{"formula": "rhombohedral Cd4PbSe5", "sg": "R3m", "case": "at the lattice parameters of PbCd4S5", "xc": "TASK", "theoretical band gap [eV]": 2.27}
{"formula": "GeSe", "sg": "I4/mmm", "measured": "GeSe (Pnma): volume = 22.57 Å³/atom (diffraction)", "xc": "r2SCAN+rVV10", "volume [Å³/atom]": 21.9}
{"formula": "Cs2WO3", "sg": "P-62c", "xc": "DFT (r2SCAN)", "remark": "doubtful", "hole mass (harmonic mean over directions) [m_e]": 2.272}
{"formula": "monoclinic ordered FeTe0.5Se0.5S", "sg": "Pm", "xc": "WC", "theoretical band gap [eV]": 0.00}
{"formula": "zinc telluride", "case": "+3.6% [110]/[001] shear strain", "xc": "MACE-MPA-0+D3(BJ) (machine-learned potential)", "energy relative to the unstrained cell [meV/atom]": 3.372, "shear stress [GPa]": 1.048}
{"formula": "tetragonal AlAgCo2", "sg": "P4/mmm", "case": "at the lattice parameters of Co2CuAl", "xc": "DFT (r2SCAN)", "density of states within about 0.2 eV of the Fermi level [states/eV per atom]": 0.702, "mean Fermi velocity [10⁵ m/s]": 2.770, "spin polarisation near the Fermi level [%]": -66.36, "largest spin moment on one atom [μB]": 1.280}
{"formula": "tetragonal ordered RhPdSb0.5As0.5", "sg": "P4mm", "case": "uniaxial [110] strain of -2%", "xc": "DFT (PBEsol)", "volume [Å³/atom]": 16.1}
{"formula": "orthorhombic lead metaantimonate", "sg": "Pmma", "xc": "hybrid DFT (HSE06)", "theoretical smallest direct gap [eV]": 4.011}
{"formula": "Pd2Cu2Sn", "sg": "C2/m", "case": "+3% biaxial strain in the (001) plane", "xc": "DFT (r2SCAN)", "strain normal to the (001) plane [%]": -4.581}
{"formula": "monoclinic SnZrHf2S8", "sg": "P2/m", "xc": "MS1", "theoretical smallest direct gap [eV]": 1.015}
{"formula": "monoclinic MoPt2SnTe8", "sg": "P2/m", "xc": "rev-vdW-DF2", "density of states within about 0.4 eV of the Fermi level [states/eV per atom]": 0.585}
{"formula": "rhombohedral Al5GaInAs7", "sg": "R3m", "xc": "DFT (r2SCAN)", "electron effective mass [m_e]": 0.12}
{"formula": "cubic MoSnCu6S8", "sg": "F-43m", "case": "external pressure of 8 GPa", "xc": "DFT (r2SCAN)", "volume [Å³/atom]": 17.8}
{"formula": "monoclinic Mn3NaO6", "sg": "C2/m", "xc": "CHGNet 0.3.0 (machine-learned potential)", "volume [Å³/atom]": 13.1}
{"formula": "tetragonal Ti2LaB2", "sg": "I4/mmm", "xc": "MACE-MPA-0 (machine-learned potential)", "lowest optical phonon at the zone centre (negative if imaginary) [cm⁻¹]": 62.51}
{"formula": "trigonal Sn3Ge2Si7", "sg": "P3m1", "case": "(11-20) biaxial strain, ε = -1%", "xc": "GFN1-xTB (tight binding)", "volume [Å³/atom]": 24.4}